DFT results

With r2SCAN+D3(BJ), we obtain for HfPt4Se9Te in #156 ((0001) biaxial strain, ε = +0.8%) a DOS near EF (about ±0.4 eV) of 0.225 states/eV per atom, a total energy per atom referenced to zero strain of 1.518 meV atom⁻¹ and a mean in-plane normal stress in the tension-positive convention of 1.294 GPa.
Calculations on TiSnS2Se2 in #1 with vdW-DF3-opt2 yield a DOS near EF (about ±0.4 eV) of 0.299 states/eV per atom.
With GGA-PBEsol, we obtain for Nb3CrC4 in #221 a DOS near EF (about ±0.4 eV) of 0.421 states/eV per atom, a spin polarisation near the Fermi level of 14.71 %, a VRH shear modulus G of 201.0 GPa, a polycrystalline Young's modulus (Hill) of 494.2 GPa, a highest zone-center phonon frequency of the computed cell of 630.1 1/cm and a largest on-site spin moment of 1.906 Bohr magnetons.
Calculations on HfZrTiTe3S3 in #1 with rVV10 yield a DOS near EF (about ±0.4 eV) of 0.330 states/eV per atom, a highest zone-center phonon frequency of the computed cell of 296.4 1/cm and an enthalpy of mixing ΔH_mix from the R3 end members HfZrTiS6 and HfZrTiTe6 of 11.44 meV atom⁻¹.
With LDA, we obtain for Sr2CaPt3Si6 in #12 a DOS near EF (about ±0.4 eV) of 0.327 states/eV per atom.
Calculations on AgCuAl4 in #124 with r²SCAN yield a DOS near EF (about ±0.4 eV) of 0.302 states/eV per atom.
Calculations on RuNi3Si8 in Pm-3m (+2.4% biaxial strain in the (001) plane, other dimensions held) with HSE yield a DOS near EF (about ±0.4 eV) of 0.178 states/eV per atom.
With r2SCAN+D3(BJ), we obtain for Ca2AgAuCu2Si4 in #21 a DOS near EF (about ±0.4 eV) of 0.295 states/eV per atom and an enthalpy of mixing ΔH_mix from the I-4m2 end members CaAgCuSi2 and CaAuCuSi2 of -0.110 meV atom⁻¹.
Calculations on ordered Hf0.5Ti2.5MoGa2 in #12 ((001) biaxial strain, ε = +2.4%) with OFR2 yield a DOS near EF (about ±0.4 eV) of 0.615 states/eV per atom.
With GGA-PBEsol, we obtain for Y6C3Se2S in #12 (+1.5% equibiaxial strain in (001), other strain components zero) a DOS near EF (about ±0.4 eV) of 0.154 states/eV per atom, a total energy per atom referenced to zero strain of 6.777 meV atom⁻¹ and a mean in-plane normal stress in the tension-positive convention of 3.688 GPa.
Calculations on Ba2SrLa3Ca6 in I4mm with HISS yield a DOS near EF (about ±0.4 eV) of 1.167 states/eV per atom.
Calculations on Ti3RuRh2 in #123 with r²SCAN yield a DOS near EF (about ±0.4 eV) of 1.037 states/eV per atom and a highest zone-center phonon frequency of the computed cell of 275.4 1/cm.
With HSE, we obtain for ordered LaSn0.5Ge0.5 in #6 a DOS near EF (about ±0.4 eV) of 0.582 states/eV per atom, a highest zone-center phonon frequency of the computed cell of 164.2 1/cm and an enthalpy of mixing ΔH_mix from the Cmcm end members LaSn and LaGe of 20.46 meV atom⁻¹.
With r2SCAN+rVV10, we obtain for Al7N4Sb3 in R3m (remark: doubtful) a DOS near EF (about ±0.4 eV) of 0.182 states/eV per atom.
Calculations on ScZrRu2 in #139 with optB86b-vdW yield a DOS near EF (about ±0.4 eV) of 0.518 states/eV per atom.
Calculations on Fe3CoS4 in I-42m with rVV10 yield a DOS near EF (about ±0.4 eV) of 0.479 states/eV per atom, a VRH shear modulus G of 32.08 GPa, a polycrystalline Young's modulus (Hill) of 80.43 GPa, a highest zone-center phonon frequency of the computed cell of 414.1 1/cm, an enthalpy of mixing ΔH_mix from the P4/nmm end members FeS and CoS of -32.29 meV atom⁻¹ and a Poisson's ratio from the Hill-averaged bulk and shear moduli of 0.253.
Calculations on ordered NbMoS0.5Se3.5 in #156 with GFN1-xTB (tight binding) (remark: doubtful: it relaxed to a cell whose proportions differ from the given one's by over 8%) yield a DOS near EF (about ±0.4 eV) of 0.574 states/eV per atom.
With AM05, we obtain for Ni2PtAg3Bi6 in #148 ((0001) biaxial strain, ε = -1%) a DOS near EF (about ±0.4 eV) of 0.397 states/eV per atom.
Calculations on TiSnS3Se in #12 with GGA-PBEsol yield a DOS near EF (about ±0.4 eV) of 0.275 states/eV per atom, a VRH shear modulus G of 22.09 GPa, a polycrystalline Young's modulus (Hill) of 55.91 GPa, a Poisson's ratio from the Hill-averaged bulk and shear moduli of 0.266, a speed of sound (longitudinal, polycrystalline) of 3.996 km/s and a polycrystalline transverse sound velocity of 2.257 km/s.
Calculations on InBi in F-43m with r²SCAN yield a DOS near EF (about ±0.4 eV) of 0.087 states/eV per atom and a highest zone-center phonon frequency of the computed cell of 144.0 1/cm.
Calculations on MnNi3 in R-3m with HSE12 yield a DOS near EF (about ±0.4 eV) of 0.348 states/eV per atom, a spin polarisation near the Fermi level of -45.61 % and a largest on-site spin moment of 4.013 Bohr magnetons. Experiment gives MnNi3 (alloy, Pm-3m) an ordered moment of 3.2 μB (for Mn, Neutron diffraction).
Calculations on Hf2ZrTi3N6 in #12 (+0.8% axial strain in the [100] direction) with HSE yield a DOS near EF (about ±0.4 eV) of 0.316 states/eV per atom, a total energy per atom referenced to zero strain of 0.818 meV atom⁻¹ and a uniaxial stress (+ tensile, − compressive) of 2.977 GPa.
With r²SCAN, we obtain for ScZn2 in P6/mmm a DOS near EF (about ±0.4 eV) of 0.616 states/eV per atom, a VRH shear modulus G of 60.78 GPa, a polycrystalline Young's modulus (Hill) of 147.6 GPa, a highest zone-center phonon frequency of the computed cell of 247.3 1/cm, a Poisson's ratio from the Hill-averaged bulk and shear moduli of 0.214 and a speed of sound (longitudinal, polycrystalline) of 5.421 km/s.
Calculations on HfRh3 in #166 with r²SCAN yield a DOS near EF (about ±0.4 eV) of 0.842 states/eV per atom and a highest zone-center phonon frequency of the computed cell of 231.7 1/cm.
With r2SCAN+D3(BJ)-ATM, we obtain for YLu3Sb2Te2 in #8 a DOS near EF (about ±0.4 eV) of 0.375 states/eV per atom and an enthalpy of mixing ΔH_mix from the R-3m end members Y2SbTe and Lu2SbTe of 0.005 meV atom⁻¹.
Calculations on MgGa in #65 with r2SCAN-L yield a DOS near EF (about ±0.4 eV) of 0.329 states/eV per atom.
With HISS, we obtain for ordered Zr0.5Ti0.5B2 in #191 (superlattice period 1 + 1) a DOS near EF (about ±0.4 eV) of 0.098 states/eV per atom.
With HSE, we obtain for SrCaRh3Mg in R3m (remark: doubtful: the average over energy may be far from the value at the Fermi level itself, and can even change the other way) a DOS near EF (about ±0.4 eV) of 0.409 states/eV per atom.
Calculations on MoSn3S6Se2 in #12 with AM05 yield a DOS near EF (about ±0.4 eV) of 0.529 states/eV per atom.
Calculations on Y6Co4NiPd in #139 with HISS yield a DOS near EF (about ±0.4 eV) of 0.444 states/eV per atom, a spin polarisation near the Fermi level of 16.40 %, a largest on-site spin moment of 1.617 Bohr magnetons and an enthalpy of mixing ΔH_mix from the P4/mmm end members Y3Co2Ni and Y3Co2Pd of 6.383 meV atom⁻¹.
With r2SCAN+SOC, we obtain for Mg2LaPd2 in #69 a DOS near EF (about ±0.4 eV) of 0.496 states/eV per atom.
With MS-B86bl, we obtain for ordered Cu2Al0.5Ga0.5S3 in #8 ((001) biaxial strain, ε = +1.2%) a DOS near EF (about ±0.4 eV) of 0.529 states/eV per atom.